{"compound": "BLiSe2(11-20)", "space_group": "P3m1, No. 156", "system": "8.8 Å film", "method": "PBE+D3(BJ)", "remark": "doubtful: it includes the strain energy of another functional's geometry", "surface energy γ [J m-2]": -0.19}
{"compound": "CLi(100)", "space_group": "Immm, No. 71", "system": "9.1 Å film", "method": "HSE06@PBE", "electron affinity χ [eV]": 2.23}
{"compound": "ordered Mg0.2Cd0.8S0.8Te0.2(100)", "space_group": "I-4m2, No. 119", "system": "6.4 Å film", "method": "WC", "electron affinity χ [eV]": 3.81}
{"compound": "AlBiO6ScTi", "space_group": "R3, No. 146", "method": "optB86b-vdW+U", "remark": "doubtful: it includes the strain energy of another functional's geometry", "energy of mixing ΔE_mix (reference states: Sc2BiAlO6 and Ti2BiAlO6, both in space group R3) [meV per atom]": 24.90}
{"compound": "ZrGe2SiO8", "space_group": "Cmmm", "system": "(010) surface, 9.6 Å film", "method": "HSE06@PBE", "valence band maximum below the vacuum level [eV]": 8.22}
{"compound": "C54 TiGe2", "space_group": "Fddd", "system": "(010) surface, 4.3 Å film", "method": "PBEsol", "surface energy γ [J m-2]": 1.66}
{"compound": "Mg2Ag3In3", "space_group": "P-6m2", "system": "neutral Ag interstitial, 24-atom cell, from the pure elements", "method": "MACE-MPA-0 (machine-learned potential)", "formation energy [eV]": 0.98}
{"compound": "ordered Ga0.4Al0.6P0.4As0.6(100)", "space_group": "Imm2, No. 44", "system": "8.0 Å film", "method": "HSE06@PBE", "calculated E_gap [eV]": 1.88}
{"compound": "GeSiW", "space_group": "Cm, No. 8", "system": "Sb atom occupying a Ge lattice site (site 3 of 5), 20% Sb", "method": "r²SCAN", "DOS within ~0.4 eV of EF [states/eV per atom]": 0.189}
{"compound": "B2 AlCo", "space_group": "Pm-3m, No. 221", "system": "neutral missing Co atom, 32-atom cell, Al-rich", "method": "PBE", "formation energy [eV]": 0.07}
{"compound": "LiSrSb", "space_group": "Pnma", "system": "(010) surface, 7.1 Å film", "method": "PBE0@PBE", "calculated E_gap [eV]": 2.41}
{"compound": "AlGaNP", "space_group": "P3m1, No. 156", "system": "neutral missing Ga atom (next to 1 N and 3 P), under -1% of biaxial strain in the (0001) plane (on the ordered crystal's own axes), 32-atom cell", "method": "PBE0", "calculated energy separation between the highest filled and lowest empty states [eV]": 0.000}
{"compound": "kyanite (Al2SiO5)", "space_group": "P-1", "system": "neutral O vacancy (site 3 of 10), 32-atom cell", "method": "vdW-DF", "calculated largest gap near EF [eV]": 4.347, "calculated energy separation between the highest filled and lowest empty states [eV]": 4.347, "observed": "undoped Al2SiO5 (kyanite, P-1): band gap = 9.4 eV (300 K, normal-incidence specular reflectance)"}
{"compound": "CdZnAs4", "space_group": "F222", "system": "Ge substituting for As, 1 in 16", "method": "rev-vdW-DF2", "remark": "doubtful: it includes the strain energy of another functional's geometry", "ΔE_sub [eV]": 0.95}
{"compound": "CSiV2", "space_group": "R-3m, No. 166", "system": "N atom occupying a C lattice site, 25% N", "method": "PBEsol", "DOS within ~0.4 eV of EF [states/eV per atom]": 0.930}
{"compound": "MoAs", "space_group": "P63/mmc", "system": "neutral Mo vacancy (site 1 of 2), 32-atom cell", "method": "r²SCAN", "DOS within ~0.4 eV of EF [states/eV per atom]": 0.471}
{"compound": "1T-TiTe2", "space_group": "P-3m1", "system": "sheet, 1 layer", "method": "rev-vdW-DF2", "work function [eV]": 5.00, "observed": "TiTe2 (1T-CdI2 type, P-3m1): work function = 5.5 eV ((001) face, very-low-energy electron diffraction)"}
{"compound": "Co2FeAl", "space_group": "Fm-3m", "method": "WC", "DOS within ~0.4 eV of EF [states/eV per atom]": 0.454, "largest local spin magnetic moment μ_spin [Bohr magnetons]": 2.627, "observed": "CoFe0.5Al0.5 (Pm-3m): ordered moment = 2.68 μB (film, 10 nm, for Fe, 300 K, XMCD sum rules)"}
{"compound": "SnBiSbTe4", "space_group": "R3m", "system": "sheet, 1 layer", "method": "r2SCAN+rVV10", "remark": "doubtful", "valence band maximum below the vacuum level [eV]": 5.16}
{"compound": "ordered Mg0.5Cd0.25Zn0.25S(11-20)", "space_group": "P3m1, No. 156", "system": "10.1 Å film", "method": "SevenNet-0+D3(BJ) (machine-learned potential)", "surface energy γ [J m-2]": 0.71}
{"compound": "Hf2Zr3S10", "space_group": "C2/m", "system": "sheet, 1 layer", "method": "vdW-DF-cx", "electron affinity χ [eV]": 5.23}
{"compound": "OZn(10-10)", "system": "14.0 Å film", "method": "PET-OMAD-S (machine-learned potential)", "surface energy γ [J m-2]": 0.99}
{"compound": "ordered Al0.2In0.4Ga0.4P", "space_group": "I-4m2, No. 119", "system": "Ge atom occupying a P lattice site (next to 4 In), 1 in 25", "method": "PET-OMat-S (machine-learned potential)", "ΔE_sub [eV]": 1.39}
{"compound": "rock-salt CZr(001)", "space_group": "Fm-3m, No. 225", "system": "4.7 Å film", "method": "PBEsol", "surface energy γ [J m-2]": 1.89, "observed": "CZr (Fm-3m): mean surface energy = 0.9 J/m²"}
{"compound": "Bi2GeTe4", "space_group": "R-3m, No. 166", "method": "r2SCAN+rVV10", "remark": "doubtful: it includes the strain energy of another functional's geometry", "ΔHf [eV per atom]": -0.20, "observed": "formation enthalpy = -149.8 kJ/mol (298 K, EMF)"}
{"compound": "GeIrPtSi", "space_group": "Pmn21, No. 31", "method": "PBEsol", "ΔHf [eV per atom]": -0.62}
{"compound": "As3K5Sr2", "space_group": "I4/mmm, No. 139", "method": "PBE+D3(BJ)", "me* [m_e]": 0.15}
{"compound": "Pt", "space_group": "Fm-3m", "system": "(001) surface, 3.9 Å film", "method": "MACE-MPA-0 (machine-learned potential)", "surface energy γ [J m-2]": 1.91, "observed": "Pt (Fm-3m): mean surface energy = 2.28 J/m² (polycrystal)"}
{"compound": "BaSrTi2O6", "space_group": "Amm2", "system": "N substituting for O (site 4 of 4), 16.7% N", "method": "PBEsol", "remark": "doubtful", "largest local spin magnetic moment μ_spin [Bohr magnetons]": 0.478}
{"compound": "GeSi2", "space_group": "C2/m", "method": "PBE", "ΔHf [eV per atom]": 0.04}
{"compound": "SSb2SeTe", "space_group": "P2/m, No. 10", "method": "LDA", "bulk modulus B [GPa]": 47}
{"compound": "ordered Mg0.4Cd0.4Hg0.2Se", "space_group": "C2, No. 5", "method": "vdW-DF-cx", "calculated E_gap [eV]": 1.14}